Computed values

Sn7Si (space group P-4m2) by TM => volume 32.5 A^3/atom
LaAuZn2Si (space group Imm2) by GGA-PBEsol => volume 18.9 A^3/atom
CoPd2PtTe6 (space group R-3) by HSE => volume 22.9 A^3/atom
Ba3N (space group Cmme) by r²SCAN => volume 44.2 A^3/atom
SrMg4O5 (space group C2/m), +4.5% (001) biaxial strain by PET-OMat-S (machine-learned potential) => volume 11.9 A^3/atom
ordered Mg0.25Cd0.25Zn0.5Se (space group I-42m) by MACE-MPA-0 (machine-learned potential) => volume 26.1 A^3/atom
TaMoCo3Cu (space group R3m) by r²SCAN => volume 12.8 A^3/atom
MoRu2 (space group C2/m), +1% uniaxial strain along [100] by AM05 => volume 14.0 A^3/atom
Sr3V2O8 (space group R-3m) by MACE-MPA-0 (machine-learned potential) => volume 14.7 A^3/atom [lab value: volume 14.10 Å³/atom (diffraction)]
Sr2Mn3Sb2O2 (space group I4/mmm), AFM, alternating (100) planes by r²SCAN => volume 20.0 A^3/atom
niobium disulfide (space group P63/mmc), -1% strain applied along the [11-20] axis by r2SCAN+D3(BJ) => volume 19.0 A^3/atom
tantalum phosphide (space group P63mc) by r2SCAN+rVV10 => volume 19.4 A^3/atom
FeO4 (space group C2/c), 1.5 GPa by rev-vdW-DF2 (remark: doubtful: two programs disagree under rev-vdW-DF2) => volume 12.2 A^3/atom
La2CdPtO6 (space group R-3), -1.2% strain applied along the [1-100] axis by PET-OMAD-S+D3(BJ) (machine-learned potential) => volume 13.4 A^3/atom
Co3Ni (space group I4/mmm), -1% strain applied along the [110] axis by SevenNet-0 (machine-learned potential) => volume 10.9 A^3/atom
Sr2Rh2GeSi (space group P4mm), -2% biaxial strain in the (001) plane by GGA-PBEsol => volume 23.5 A^3/atom
C8H22N2O20 (space group P-1) by rVV10 => volume 8.7 A^3/atom [lab value: volume 9.01 Å³/atom (298 K, diffraction)]
selenium dioxide (space group Pmc21), -1.5% (100) biaxial strain by rev-vdW-DF2 (remark: doubtful: it relaxed to a cell whose proportions differ from the given one's by over 8%) => volume 13.8 A^3/atom [lab value: unstrained SeO2 (P42/mbc): volume 14.58 Å³/atom (139 K, diffraction)]
SrMg4Ge3 (space group P4/mmm) by GGA-PBEsol => volume 22.4 A^3/atom
Co2NiGa (space group P4/mmm) by GGA-PBEsol => volume 11.0 A^3/atom
LiIn2AsS2 (space group I-4m2) by GGA-PBEsol => volume 24.2 A^3/atom
MgAl2Se4 (space group I-4) by HSE => volume 25.6 A^3/atom
C4S6 (space group P21/c) by rVV10 => volume 19.1 A^3/atom [lab value: volume 19.03 Å³/atom (293 K, diffraction)]
Y3Cu3SeS5 (space group P31m) by PET-OMat-S (machine-learned potential) => volume 20.9 A^3/atom
Nb2Ni7 (space group C2/m) by GGA-PBEsol => volume 11.7 A^3/atom
C5H10N2O6 (space group P21), 6 GPa by rVV10 (remark: doubtful: the cell isn't fully relaxed) => volume 7.3 A^3/atom [lab value: C5H10N2O6 (P21) at ambient pressure: volume 9.01 Å³/atom (80 K, diffraction)]
HfZrSi2 (space group P4/mmm), +3% uniaxial strain along [100] by GGA-PBEsol => volume 18.9 A^3/atom
LaAlSiO5 (space group C2/c) by r²SCAN => volume 11.4 A^3/atom
Rh4Cu6NiRu (space group P-1) by GGA-PBEsol => volume 12.3 A^3/atom
TiCoPtAl (space group F-43m), +2.4% strain applied along the [001] axis by r2SCAN+rVV10 (remark: doubtful) => volume 14.0 A^3/atom
coronene (C24H12), 4 GPa by rVV10 => volume 8.1 A^3/atom [lab value: C24H12 (P21/c) at ambient pressure: volume 9.92 Å³/atom (diffraction)]
Sc4CoPd2Zn (space group R-3m) by PET-OMat-S (machine-learned potential) => volume 17.7 A^3/atom